Simulation summary

According to DFT-r2SCAN, SnGa3Cu4La2 (P-4m2, no. 115) has a states at Fermi level with spin-orbit coupling of 0.49 per eV per atom.

At the DFT-r2SCAN level, Hf3MgN (Cmcm, no. 63) shows an interband ε2 (0.5 eV) of 35, an interband ε2 (0.75 eV) of 29, an interband ε2 (1 eV) of 20, an interband ε2 (1.25 eV) of 22, an interband ε2 (1.5 eV) of 19 and an interband ε2 (2 eV) of 19.

At the DFT-r2SCAN level, Sn4Ir3NiCa2 (P-4m2, no. 115) shows a mean Bader charge (Ca) of 1.46 e, a mean Bader charge (Ni) of -0.26 e, a mean Bader charge (Ir) of -1.45 e and a mean Bader charge (Sn) of 0.42 e.

According to r²SCAN+rVV10, Zn2Sr3Sb4 (C2/m, no. 12) has a states at the Fermi level of 0.10 per eV per atom.

According to r²SCAN+rVV10, Sc2Ba2Sb2S (I4/mmm, no. 139) has a reflectance (450 nm) of 34 %, a reflectance (550 nm) of 33 %, a reflectance (633 nm) of 34 % and a reflectance (650 nm) of 33 %.

According to r²SCAN+rVV10 shifted to the HSE06 gap, Li3CeCl7 (Cm) has a refractive index at long wavelengths of 1.87, an electronic permittivity of 3.48, a refractive index at 589 nm of 2.02, a birefringence at long wavelengths of 0.044, a birefringence at 589 nm of 0.061 and an onset of direct absorption at 1 per μm of 2.61 eV.

According to DFT-r2SCAN, OsRbCsF6 (P312, no. 149) has an energy of formation of -2.46 eV/atom.

At the DFT-r2SCAN level, RuCrBaP2 (I-4m2, no. 119) shows a log moment slope with log volume of 0.61 and a hydrostatic bulk modulus of 80.5 GPa.

At the DFT-r2SCAN level, HfTi4Fe5 (P4/mmm) shows an absorption of a small sphere in water (400 to 700 nm) of 6.8 μm²/μm³ and an absorption of a small sphere in water (700 to 1350 nm) of 2.6 μm²/μm³.

According to r²SCAN+U, MoBeF5 (C2/c, no. 15) has a hole mass (at 2° from [101]) of 24 m_e.

At the DFT-HSE06 level, GeO2 (Pbcn) shows a computed least direct gap of 4.01 eV and a computed band gap with spin-orbit coupling of 4.01 eV. In the lab, GeO2 (rutile, P42/mnm) shows a band gap of 4.6 eV (single crystal, spectroscopic ellipsometry) and a band gap of 4.68 eV.

According to r²SCAN+rVV10, EuTl2Cl8 (P2/c, no. 13) has a plasma frequency of 0.61 eV, a rms Fermi velocity of 0.99 ×10⁵ m/s, a resistivity times mean free path of 207 ×10⁻¹⁶ Ω m², a lowest plasma frequency of 0.35 eV, a highest plasma frequency of 0.79 eV and a resistivity times mean free path along best axis of 157 ×10⁻¹⁶ Ω m².

According to r²SCAN+U, Mn(CO3)2 (manganese(IV) carbonate) (P2_1/c, no. 14) has a nearest neighbours (C–O) of 1.28 Å and a nearest neighbours (Mn–O) of 1.89 Å.

According to r²SCAN+rVV10, CPO2NF2 (I-4, no. 82) has a mean Bader charge (C) of 2.21 e, a mean Bader charge (P) of 3.87 e, a mean Bader charge (O) of -1.33 e, a mean Bader charge (N) of -1.78 e and a mean Bader charge (F) of -0.82 e.

According to DFT-HSE06, fergusonite erbium orthotantalate (C2/c, no. 15) (remark: 4f levels left out) has a computed band gap of 5.75 eV.

At the DFT-r2SCAN level, InPt2Sc2 (Immm, no. 71) shows a permittivity at 633 nm (ε1) of 2.9 and a permittivity at 633 nm (ε2) of 15.

At the r²SCAN+rVV10 level, ZnGdRbSe3 (Cmcm, no. 63) shows a quadrupole coupling size (Gd) of 201 MHz, a highest NQR line (Gd) of 101 MHz, a field gradient Vzz (Zn) of -3.93 ×10²¹ V/m², a field gradient's asymmetry (Zn) of 0.25, a quadrupole coupling size (Zn) of 11.6 MHz and a highest NQR line (Zn) of 3.44 MHz.

According to DFT-r2SCAN, TiIr4Al3 (I4/mmm) has a wavelength (dip in reflectance) of 480 nm and a reflectance (dip in reflectance) of 46 %.

At the DFT-r2SCAN level, RbBa2Mg2F9 (R3m) shows a mean Bader basin volume (Rb) of 21.6 Å³, a mean Bader basin volume (Ba) of 22.5 Å³, a mean Bader basin volume (Mg) of 4.5 Å³ and a mean Bader basin volume (F) of 13.9 Å³.

According to DFT-r2SCAN, 155Gd Mössbauer spectroscopy of InPt4Gd (F-43m, no. 216) has an isomer shift against a source in SmPd3 (Gd) of 0.49 mm/s and a quadrupole coupling (Gd) of 0.00 mm/s.

According to r²SCAN+rVV10, Ba4GeSI2 (P2/m, no. 10) has an interband ε2 (0.5 eV) of 3.2, an interband ε2 (0.75 eV) of 3.7, an interband ε2 (1 eV) of 4.2, an interband ε2 (1.25 eV) of 3.9, an interband ε2 (1.5 eV) of 3.8 and an interband ε2 (2 eV) of 3.3.

According to r²SCAN+rVV10, Cs2SbCl4F2 (P-1, no. 2) has a distance to the next valence band of its spin of 1.97 eV.

According to DFT-r2SCAN, La4RhSb (C2/c) has a states at the Fermi level of 0.72 per eV per atom.

According to r²SCAN+rVV10, ULaBa2S6 (P2_1/c, no. 14) has an electrons per atom (filled shells, U 5f) of 2.8, a band centre from the valence band top (filled shells, U 5f) of -0.92 eV, an electrons per atom (filled shells, S 3p) of 4.8 and a band centre from the valence band top (filled shells, S 3p) of -1.82 eV.